Hg3SeTe2 in I-4m2, #119, 6 GPa by PET-OMat-S (machine-learned potential) -> volume 30.8 Å³ per atom
B19 PtTi in Pmma, #51, +4.5% strain applied along the [010] axis by SG4 -> volume 15.4 Å³ per atom [measured: unstrained PtTi (Pm-3m): volume 16.26 Å³/atom (diffraction)]
YNiMn in Pmma by r2SCAN meta-GGA -> volume 17.4 Å³ per atom
Al2N4SnZn in Pm, #6 by mBEEF -> hole mass (harmonic mean over directions) 0.589 m_e
AlLa4NO8Si in P2_1/c, #14 by DFT (PBEsol) (remark: doubtful) -> hole mass (harmonic mean over directions) 3.074 m_e
Al4HfIr5 in P4/mmm, #123 by DFT-LDA -> density of states within about 0.2 eV of the Fermi level 0.230 states/eV per atom
RuSiTi in Pnma, #62, +1% strain applied along the [010] axis by AM05 (remark: doubtful: the average over energy may be far from the value at the Fermi level itself, and can even change the other way) -> density of states within about 0.4 eV of the Fermi level 0.568 states/eV per atom
CrFe4Rh in F-43m by PBEsol+DMFT -> largest lasting moment of a d shell in the paramagnet 1.387 μB, largest instantaneous moment of a d shell 2.624 μB, mass enhancement of the quasiparticles 2.817
Ga4Al4TeSe7 in P3m1, +0.75% biaxial strain in the (0001) plane by r2SCAN+D3(BJ) -> strain normal to the (0001) plane -0.426 %
rocksalt scandium monoselenide, -1.5% isotropic strain within the (111) plane by WC -> calculated band gap 0.00 eV
F6FeK in R-3, #148 by HSE06 hybrid DFT -> largest spin moment on one atom 2.756 μB
AlGa7N8 in Cm, #8, 8 GPa by mBJ -> mean electron mass 0.27 electron masses
Cd3Se2Sn2Te3 in Imm2, #44 by HSE06 hybrid DFT -> calculated band gap 0.00 eV
Ca2MgPt4Ge3 in P-4m2, -3% biaxial strain in the (110) plane by DFT (PBEsol) (remark: doubtful) -> energy relative to the unstrained cell 2.086 meV/atom
wolframite-type indium niobate by r2SCAN meta-GGA -> median energy of the optical transitions 7.488 eV
Ni5Sn in P-62m, #189 by HLE17 -> density of states within about 0.2 eV of the Fermi level 0.976 states/eV per atom, spin polarisation near the Fermi level -28.25 %, largest spin moment on one atom 0.131 μB
Bi2GaSn in Fm-3m, #225 by r2SCAN meta-GGA -> volume 27.4 Å³ per atom
Au3CuIn3Ni3 in P3m1, #156 by v2-sregTM -> calculated band gap 0.00 eV
Co3MnNi2Pt2 in P-4m2, #115, 4 GPa by HSE06 hybrid DFT -> net moment 1.53 μB per atom
Pb4SbAsBr2 in I-4m2 by DFT (PBEsol) -> energy of formation -0.34 eV per atom
BrClFH3Pb in Pnma, #62, in the SnH3BrClF lattice by HISS -> calculated band gap 4.72 eV
AgCu5Ni2 in C2/m, #12, +1% strain applied along the [001] axis by PBEsol+DMFT -> largest lasting moment of a d shell in the paramagnet 0.223 μB, largest instantaneous moment of a d shell 1.006 μB, mass enhancement of the quasiparticles 1.713
Mo3S4Se2 in Cm, #8, (001)-plane biaxial strain: +3%, cell clamped out of plane by GFN1-xTB (tight binding) (remark: doubtful: it relaxed to a cell whose proportions differ from the given one's by over 8%) -> mean electron mass 0.84 electron masses
iron monosilicide (FeSi) in Pm-3m, #221 by DFT-LDA (remark: doubtful) -> mean Fermi velocity 1.771 10⁵ m/s